chromium ruthenium oxide Cr2RuO6 in #136; r2SCAN+U; mean atomic volume: 10.0 Å3/atom
Hf3P4 in I-43d; r2SCAN meta-GGA; mean atomic volume: 17.1 Å3/atom
tin sulfide Sn4S5 in #87; r2SCAN+rVV10; mean atomic volume: 24.0 Å3/atom
La7Mo7O30 in P-1; r2SCAN+U; mean atomic volume: 13.2 Å3/atom
lead scandium telluride PbSc3Te6 in #12; r2SCAN meta-GGA; mean atomic volume: 33.6 Å3/atom
chromium titanium oxide Cr2TiO5 in #15; r2SCAN meta-GGA; mean atomic volume: 10.1 Å3/atom
lithium selenide Li3Se4 in #5; r2SCAN+rVV10; mean atomic volume: 21.3 Å3/atom
bismuth stannate in #122; SCAN; mean atomic volume: 13.9 Å3/atom
NaAgF4 in I4/mcm; r2SCAN meta-GGA; mean atomic volume: 13.2 Å3/atom; vs lab value: volume = 13.50 Å³/atom (diffraction)
Ba3Si4P6 in #11; r2SCAN+rVV10; mean atomic volume: 24.0 Å3/atom; vs lab value: volume = 23.99 Å³/atom (diffraction)
sodium gadolinium yttrium selenide Na2GdYSe4 in #166; r2SCAN meta-GGA; mean atomic volume: 25.9 Å3/atom
copper(II) chloride in #58; r2SCAN+rVV10; mean atomic volume: 21.1 Å3/atom; vs lab value: CuCl2 (C2/m): volume = 21.92 Å³/atom (diffraction)